First-principles data

Y2MnZrS6 (R3), -1.6% (10-10) biaxial strain by PET-OMat-S (machine-learned potential) → E_strained − E_unstrained 3.014 meV/atom, average in-plane stress (tensile positive) -1.314 GPa
Ti3Nb3Pt2 (Pmm2) by PET-OMat-S (machine-learned potential) → lowest optical-branch frequency at the BZ center (negative for an imaginary mode) 103.6 1/cm
Rb4HfS4 (I-42m) by G0W0+BSE → binding energy of the lowest Q = 0 exciton 1.151 eV, energy of the lowest optically active exciton 3.445 eV, RI at 589 nm (incl. excitons) 1.762
NaLiTa2O6 (R3), ordered R3 structure with 100% unlike-atom pairs by evGW0@r2SCAN → calculated Eg 5.4 eV
ordered MgIn0.75Ga0.25 (P4/mmm) by PBEsol+D3(BJ) → N(E) within ~0.2 eV of EF 0.345 states/eV per atom
ordered Si0.5Ge2.5N4 (Pm), +3.6% shear deformation between [001] and [010] by r2SCAN (remark: doubtful: two programs disagree under PBEsol) → mh* (harmonic average over directions) 6.915 m₀
W2VSe6 (Cm) by rev-vdW-DF2 → N(E) within ~0.2 eV of EF 0.473 states/eV per atom
Ag2CuIn2 (I4/mmm) by r2SCAN → atomic volume 19 Å³/atom
In4NP2Sb (P3m1) by AM05 → calculated Eg 0.0 eV
NiPdSn2 (P21/m) by HSE06 → formation energy per atom -0.4 eV per atom
B2Al6N4Sb3As (Cm) by PBEsol → atomic volume 17 Å³/atom
Cd2PbSiSb4 (I-42m) by PET-OMat-S (machine-learned potential) (remark: without LO-TO splitting) → top zone-centre optical mode 318 1/cm
La3NiGa5 (P-62m) by r2SCAN → formation energy per atom -0.6 eV per atom
MoWIr4In2 (P4/mmm) by PET-OMat-S (machine-learned potential) → single-crystal elastic constant C44 74.99 GPa, isotropic Poisson ratio (VRH) 0.328, longitudinal sound velocity vl (polycrystalline) 4.584 km s⁻¹, shear sound speed (polycrystalline) 2.318 km s⁻¹, θD^el 306.1 K
Ca2MgAuN (P4/mmm), at the lattice parameters of Ca2MgZnN by HSE06 → N(E) within ~0.2 eV of EF 0.412 states/eV per atom, Voigt–Reuss–Hill shear modulus 30.14 GPa, VRH Young's modulus 76.66 GPa, single-crystal elastic constant C11 101.2 GPa, single-crystal elastic constant C12 21.50 GPa, single-crystal elastic constant C13 36.38 GPa
C9H8BrNO (P-1) by rVV10 → atomic volume 10 Å³/atom; vs observed: volume 10.67 Å³/atom (298 K, diffraction)
NaHSe (sodium hydrogen selenide) (Ama2) by r2SCAN+D3(BJ) (remark: doubtful: it relaxed to a cell whose proportions differ from the given one's by over 8%) → formation energy per atom -0.7 eV per atom; vs observed: NaHSe (II, R-3m): formation enthalpy -27.8 kcal/mol, or -0.402 eV/atom
MgCd5SeTe5 (P3m1) by PET-OMat-S (machine-learned potential) → K0 36 GPa
MnN2S2 (P-3m1) by rev-vdW-DF2 → formation energy per atom -0.4 eV per atom
Ti4S5Se2Te (P3m1), at the lattice parameters of Mo4S5Se2Te by r2SCAN+D3(BJ) → net magnetization 0.1 μ_B/atom
ZnSiPAs (Cc) by MACE-MPA-0 (machine-learned potential) → lowest optical-branch frequency at the BZ center (negative for an imaginary mode) 90.04 1/cm
Ru8Si (I4/mmm), ε_[110] = +1.2%, uniaxial by r2SCAN → N(E) within ~0.2 eV of EF 0.894 states/eV per atom, E_strained − E_unstrained 1.921 meV/atom, σ (uniaxial, tension positive) 3.731 GPa
Ir3Fe (Cmcm), +2% biaxial strain in the (001) plane, other dimensions held by N12 → N(E) within ~0.4 eV of EF 1.173 states/eV per atom, highest spin moment of any atom 2.342 μ_B
SrY2F8 (P4/mmm) by vdW-DF-C09 → lowest optical-branch frequency at the BZ center (negative for an imaginary mode) 60.15 1/cm
Pt5Zn3 (Pbam), at the lattice parameters of Pt5Al3 by r2SCAN → average nearest-neighbor distance 2.640 Å, average distance from the Zn site to its 12 nearest neighbors 2.742 Å
Nb5Bi (Cmmm) by r2SCAN → N(E) within ~0.2 eV of EF 0.755 states/eV per atom
Nb2WTiO8 (Cmmm) by optB86b-vdW → atomic volume 11 Å³/atom
Sc2TaCo (Imm2), (010)-plane biaxial strain: +2%, cell clamped out of plane by HSE06 → N(E) within ~0.2 eV of EF 0.457 states/eV per atom, average Fermi velocity 4.464 10⁵ m/s, E_strained − E_unstrained 12.59 meV/atom, average in-plane stress (tensile positive) 5.307 GPa
Ru5RhPt2 (P3m1) by TM (remark: doubtful: it includes the strain energy of another functional's geometry) → formation energy per atom 0.0 eV per atom
Ti2TaNbNi2Al10 (I4/mmm) by PBEsol → single-crystal elastic constant C13 75.14 GPa, single-crystal elastic constant C33 221.2 GPa, single-crystal elastic constant C44 84.96 GPa, highest spin moment of any atom 0.353 μ_B, isotropic Poisson ratio (VRH) 0.259, longitudinal sound velocity vl (polycrystalline) 6.653 km s⁻¹
VSSe (Cm) by HSE06+D3(BJ) → calculated Eg 0.6 eV
Li2MnAlO4 (Pmn21) by HSE06 → highest spin moment of any atom 3.665 μ_B